compound  space group  system  experiment  functional  result
ordered In<sub>0.75</sub>Ga<sub>0.25</sub>Te<sub>0.75</sub>Se<sub>0.25</sub>  Immm  +0.8% uniaxial strain parallel to [100]  -  r2SCAN  unit-cell parameter a 6.120 angstrom; length of lattice vector b 6.117 angstrom; c-axis length 12.00 angstrom; mass density 6.476 g cm⁻³; average distance from each atom to its closest neighbor 2.946 angstrom; shortest Te–neighbor distance in the first coordination shell 2.965 angstrom
Ba2CrSi2O8  P4bm  -  -  PBE  E<sub>form</sub> -2.70 eV per atom
TaAsCl  R3m  at 1 GPa  -  PBE+D3(BJ)  density of states N(E) averaged over approximately E<sub>F</sub> ± 0.2 eV 0.463 states/eV per atom
BeVCrO4  P21/c  -  -  PBE+U  E<sub>form</sub> -2.65 eV per atom
Au2O3  Fdd2  -  volume 12.95 Å³/atom (diffraction)  PBE  cell volume per atom 13.9 Å³ per atom
InGaNAs  P3m1  -  -  PET-MAD-S 1.6 (machine-learned potential)  bulk modulus 78 GPa
Ta<sub>3</sub>W<sub>2</sub>C<sub>5</sub>  R-3m  at 4 GPa  -  r2SCAN  cell volume per atom 10.7 Å³ per atom
HfMoN<sub>2</sub>  P-3m1  -  -  PBEsol+SOC  E<sub>form</sub> -1.06 eV per atom
wurtzite InP  -  ε<sub>biax</sub> = -2% in the (11-20) plane  InP (P63mc): band gap 1.42 eV (nanostructure, 300 K, photoluminescence)  HSE06@PBE  theoretical band gap 1.52 eV
Al<sub>6</sub>AsP<sub>2</sub>Sb<sub>3</sub>  Cm  -  -  PBE  shortest P–neighbor distance in the first coordination shell 2.396 angstrom; longest P–X distance (X = first-shell neighbor) 2.482 angstrom
CuSn<sub>2</sub>  Cmmm  -  -  PBEsol  mass density 7.716 g cm⁻³; average distance from each atom to its closest neighbor 2.748 angstrom; unit-cell parameter a 4.315 angstrom; length of lattice vector b 14.60 angstrom; c-axis length 4.111 angstrom; average nearest-neighbor distance at the 12-coordinate Sn site 3.191 angstrom
ordered MgGe<sub>0.5</sub>Si<sub>0.5</sub>N<sub>2</sub>  Pc  -  -  r2SCAN  cell volume per atom 11.1 Å³ per atom
B<sub>2</sub>NSb  P-6m2  -  -  rVV10  cell volume per atom 16.4 Å³ per atom
RbKHgO<sub>2</sub>  I4mm  -1.2% uniaxial strain parallel to [001]  -  PET-OMAD-S+D3(BJ) (machine-learned potential)  ΔE vs. the undeformed cell 0.680 meV atom⁻¹; σ (uniaxial, tension positive) -0.865 GPa
HfZr<sub>3</sub>CN<sub>3</sub>  R3m  ε<sub>biax</sub> = -1.2% in the (0001) plane  -  PBE  cell volume per atom 12.1 Å³ per atom
In<sub>2</sub>GaN<sub>3</sub>  P3m1  [1-100], [0001] shear strain component = +4.5%  -  PET-MAD-S 1.6 (machine-learned potential)  ΔE vs. the undeformed cell 4.930 meV atom⁻¹; shear stress σ<sub>s</sub> 2.459 GPa